First-principles data

* WMoSe<sub>2</sub>Te<sub>2</sub> [No. 187], uniaxial strain ∥ [1-100]: +1.5%: rVV10 electron band mass 0.49 m₀
* W<sub>3</sub>MoS<sub>4</sub>Se<sub>4</sub> [No. 25], biaxial ε<sub>∥</sub> = +1%, (010) plane: PBE+D3(BJ) theoretical E<sub>g</sub> 0.69 eV
* In2B [Pnnm]: DFT (PBE) electronic density of states near the Fermi level (within about 0.2 eV) 0.331 states/eV per atom
* CaSrSn<sub>2</sub>O<sub>6</sub> [No. 38]: rigid-ion Morse (force field) (remark: without LO-TO splitting) highest phonon wavenumber at q = 0 (without LO–TO splitting) 781 1/cm
* Hf<sub>3</sub>Ti<sub>5</sub>Si<sub>8</sub> [No. 25], at a pressure of 20 GPa: r2SCAN meta-GGA electronic density of states near the Fermi level (within about 0.4 eV) 0.431 states/eV per atom
* ZrNb<sub>2</sub>IrSi<sub>4</sub> [No. 6]: MS2 electronic density of states near the Fermi level (within about 0.2 eV) 0.538 states/eV per atom
* Al<sub>2</sub>AsSb [No. 160], uniaxial [11-20] strain of +2%, laterally clamped: DFT (PBEsol) (remark: without LO-TO splitting) highest phonon wavenumber at q = 0 (without LO–TO splitting) 349 1/cm
* BiSbTe<sub>3</sub> [No. 156], at a pressure of 1 GPa: rev-vdW-DF2 (remark: doubtful: the gap is so narrow that the bands may be crossed or inverted) theoretical E<sub>g</sub> 0.06 eV
* Na<sub>3</sub>V<sub>2</sub>SbO<sub>6</sub> [No. 12]: PBE+U largest local spin magnetic moment μ<sub>spin</sub> 2.620 μ_B
* HfWC<sub>2</sub> [No. 123]: PET-OMAD-S (machine-learned potential) relative energy E<sub>rel</sub> (reference: R-3m ordering) 81.34 meV/atom
* FeCo<sub>2</sub>Ni [No. 99]: EAM (force field) polycrystalline shear modulus in the Voigt-Reuss-Hill approximation 58.17 GPa, Hill-averaged Young's modulus 155.7 GPa, elastic constant C<sub>11</sub> 272.8 GPa, elastic constant C<sub>12</sub> 65.62 GPa, elastic constant C<sub>13</sub> 145.7 GPa, elastic constant C<sub>33</sub> 186.5 GPa
* Tl<sub>3</sub>ClBr<sub>2</sub> [No. 187]: DFT (PBE) lattice constant a 4.586 Å, cell length c 12.28 Å, density ρ 6.003 g/cm3, average nearest-neighbor distance ⟨d<sub>NN</sub>⟩ 3.329 Å, shortest Cl–neighbor distance in the first coordination shell 3.282 Å, largest Cl–ligand distance in the first coordination shell 3.282 Å
* CoAgSi<sub>2</sub> [No. 31]: revTPSS electronic density of states near the Fermi level (within about 0.2 eV) 0.435 states/eV per atom
* ScYAl<sub>2</sub>O<sub>6</sub> [No. 164], at a pressure of 2.5 GPa: DFT-LDA theoretical min. direct gap 4.509 eV
* CdZnSc4O8 [F-43m], +4.5% shear strain between [110] and [001]: r2SCAN meta-GGA directionally averaged hole effective mass (harmonic mean) 1.019 m₀, energy relative to the unstrained structure 6.488 meV/atom, shear component of the stress tensor 3.680 GPa
* beta-indium(II) selenide [No. 194]: revPBE+D3(BJ) average volume per atom 29.0 Å³ per atom
* GeSi7 [P-43m]: DFT (PBEsol) theoretical E<sub>g</sub> 0.28 eV
* Ge<sub>5</sub>C<sub>3</sub> [No. 8], under biaxial strain of +3% in the (001) plane, other dimensions fixed: DFT-LDA electronic density of states near the Fermi level (within about 0.2 eV) 0.121 states/eV per atom
* PtNiGeSi [Pmn21]: DFT (PBEsol) largest Ni–ligand distance in the first coordination shell 3.008 Å
* cubic perovskite SrNbO<sub>3</sub> [No. 221]: PET-OMAD-S (machine-learned potential) average volume per atom 13.0 Å³ per atom [experiment: SrNbO3 (Pnma): volume 13.07 Å³/atom (diffraction)]
* Hf5CN4 [R-3m], -2.4% biaxial strain in the (0001) plane, other dimensions held: DFT (PBEsol) electronic density of states near the Fermi level (within about 0.2 eV) 0.258 states/eV per atom, energy relative to the unstrained structure 28.54 meV/atom, average in-plane stress (σ<sub>xx</sub> + σ<sub>yy</sub>)/2 (tensile > 0) -17.34 GPa
* C (carbon), free-standing 2D crystal, +1.2% in-plane uniaxial strain perpendicular to the shortest lattice vector: PET-OMAD-S (machine-learned potential) (remark: without LO-TO splitting) highest phonon wavenumber at q = 0 (without LO–TO splitting) 1555 1/cm
* Sc<sub>4</sub>InN<sub>5</sub> [No. 166], biaxial ε<sub>∥</sub> = -3%, (0001) plane: DFT (PBE) average volume per atom 11.3 Å³ per atom
* YSc<sub>2</sub>In<sub>2</sub>N<sub>5</sub> [No. 166], biaxial ε<sub>∥</sub> = -0.5%, (11-20) plane: DFT (PBEsol) (remark: doubtful) electron band mass 0.57 m₀
* GaScO<sub>3</sub> [No. 148], cell parameters taken from GaAlO<sub>3</sub>: SevenNet-0 (machine-learned potential) (remark: without LO-TO splitting) highest phonon wavenumber at q = 0 (without LO–TO splitting) 775 1/cm
* GeSb<sub>2</sub>Te<sub>4</sub> (GST-124) [No. 166], under biaxial strain of +1.5% in the (10-10) plane, other dimensions fixed: DFT (PBE) (remark: doubtful) electronic density of states near the Fermi level (within about 0.2 eV) 0.269 states/eV per atom
* InGa<sub>2</sub>As<sub>2</sub>Sb [No. 44], biaxial ε<sub>∥</sub> = -1%, (001) plane: DFT (PBEsol) (remark: without LO-TO splitting) highest phonon wavenumber at q = 0 (without LO–TO splitting) 259 1/cm
* Y<sub>2</sub>ScAlN<sub>4</sub> [No. 10]: DFT (PBEsol) lattice constant a 5.619 Å, lattice parameter b 3.241 Å, cell length c 5.659 Å, density ρ 5.253 g/cm3, average nearest-neighbor distance ⟨d<sub>NN</sub>⟩ 2.247 Å, lattice parameter β (conventional cell) 110.3 deg
* BeZn3S4 [P3m1], +2% biaxial strain in the (11-20) plane: DFT (PBEsol) theoretical min. direct gap 2.286 eV
* ZrSiO<sub>4</sub> (zirconium(IV) silicate) [No. 3]: MACE-MPA-0 (machine-learned potential) average volume per atom 17.2 Å³ per atom [experiment: ZrSiO4 (I41/amd): volume 10.93 Å³/atom (diffraction)]
* HfSSe [No. 156]: PBE+D3(BJ) heat of formation -1.52 eV/atom
* PbTiO<sub>2</sub>S [No. 99], at a pressure of 10 GPa: DFT (PBE) wavenumber of the lowest-lying optical phonon at the Brillouin zone centre (negative if imaginary) 115.0 1/cm